Q: What does HSE06 give for orthorhombic PbCdBr4 (space group P212121)?
A: The calculated band gap is 3.80 eV.

Q: What does HSE06 give for Li3TaSe4 (space group C2/c)?
A: The calculated band gap is 1.74 eV.

Q: What does HSE06 give for MgZnGaBr7 (space group Cc)?
A: The calculated band gap is 4.01 eV.

Task: estimate the HSE06 result for Sr7AuTa32O88 (space group C2).
Answer: calculated band gap 2.11 eV

Q: What does r²SCAN give for orthorhombic Cs2K2ZnIn2As4 (space group Pccm)?
A: The calculated band gap is 1.19 eV.

Q: What does HSE06 give for monoclinic V2Mo2O11 (space group P21/m)?
A: The calculated band gap is 2.70 eV.

Q: What does HSE06 give for Li2Sr3(O2)4 (space group C2/m)?
A: The calculated band gap is 5.03 eV.

In the lab, TlCl (Pm-3m) shows a band gap of 3.2 eV (single crystal, luminescence excitation spectra).
Task: estimate the HSE06 result for cubic TlCl (space group Pm-3m).
Answer: calculated band gap 2.74 eV